Simulation summary

cubic Cs2TeCl6 (space group Fm-3m, No. 225) by DFT (LDA) => volume 28.3 Å³ per atom; vs lab value: volume 31.69 Å³/atom (diffraction)